HfGeTe4 [Cmc21], (110) surface, 11.5 Å film by LDA => calculated band-gap energy 0.53 eV; vs lab value: bulk HfGeTe4 (Cmc21): band gap 0.6 eV (UV-vis-NIR absorption)
Ga2Se3, (010)-oriented film, ~12 Å thick, outermost Se replaced by S by HSE06@PBE => IP 5.99 eV
A15 V3Si [Pm-3n], Mo substituting for V, 1 in 24 by PBEsol => substitution energy -0.06 eV
Si5C7 [No. 1] by GFN1-xTB (tight binding) => aggregate shear-wave velocity V_S 6.129 km/s, Θ_D (elastic) 943.0 K
NbW2MoSe8 [No. 25], neutral interstitial molybdenum, 24-site supercell by PBE+D3(BJ) => largest host-atom relaxation distance 1.022 Å
ordered HfS1.5Se0.5 [No. 8], two-dimensional crystal, 1 layer thick by r2SCAN+D3(BJ) => cleavage energy 0.32 J/m²
beta-cristobalite SiO2 [I-42d], (110) surface, 7.1 Å film by HSEsol => calculated band-gap energy 5.33 eV; vs lab value: bulk SiO2 (phase not stated): band gap 9.0 eV (300 K)
BaSi2 [P6/mmm], (11-20) surface, 6.2 Å film by SevenNet-0 (machine-learned potential) => surface energy σ 0.37 J/m²
Ru2CoNi [No. 47], (110) face, slab thickness = 8.4 Å by r2SCAN+rVV10 (remark: doubtful) => vacuum work function 5.16 eV
MgZn5O6 [R3], Mn substituting for Zn (site 2 of 3), 1 in 10 by PBE => unit-cell edge length a 5.708 Å, cell length c 15.89 Å, ⟨d⟩ from the doped site to its 4 NNs 2.050 Å, per-atom volume change ΔV/V_0 0.739 %
ordered Cd0.5Mg0.375Zn0.125Te [No. 119] by PBEsol => calculated band-gap energy 1.21 eV
Ti3Ag [No. 221], (111) face, slab thickness = 4.7 Å by LDA (remark: doubtful) => DOS at the Fermi level 1.899 states/eV per atom
BiFeO3 [No. 161], (11-20) face, slab thickness = 10.9 Å by PBEsol (remark: not the ground state; doubtful: the cells may differ in a second way, such as a distortion that only some of them made, so their differences needn't come from the stated change) => net magnetization 0.74 Bohr magnetons per atom
GaAlP2 [P3m1], neutral Ga vacancy (site 1 of 3), 36-atom cell by LDA => mean outward NN displacement Δr around the defect -0.222 Å, largest host-atom relaxation distance 0.248 Å
ordered YSc0.5In0.25Ga0.25N2 [No. 8] by r2SCAN => hole conductivity effective mass (directional harmonic mean) 0.633 mₑ
Hf2ZrS2Se4 [No. 8], substitutional arsenic on the selenium site (site 4 of 4), sublattice concentration 1/12 by PBE+D3(BJ) => substitution energy 2.08 eV
ordered Hf0.5Ti0.5GeSi [No. 22] by revTPSS => V/N 15.6 Å^3/atom
Ni3S2 [No. 155], (10-11) face, slab thickness = 4.1 Å by r2SCAN => calculated band-gap energy 0.00 eV; vs lab value: bulk Ni3S2 (R32): band gap 0 eV (a metal, no gap)
CuNi2O4 [Fd-3m], neutral Cu vacancy, 28-atom cell by PBEsol => electronic density of states near the Fermi level (within about 0.4 eV) 0.492 states/eV per atom, largest single-site spin moment (m_max) 0.003 μB
Ba2LaCu2TaO8 [P4/mmm], neutral Ba vacancy, 28-atom cell, from the pure elements by PET-OMAD-S (machine-learned potential) => energy of formation 7.55 eV
SrSnP [P4/nmm], (110) surface, 9.2 Å film by PBEsol => surface energy σ 0.44 J/m²
HfSTe, two-dimensional crystal by HSE06 => calculated band-gap energy 0.33 eV
BaCaF4 [R-3m], (11-20) surface, 8.4 Å film by HSE06@PBE => calculated direct gap E_g,dir 7.498 eV
ordered Sn0.5Ge0.5S, two-dimensional crystal by PW91 => electron affinity (EA) 3.92 eV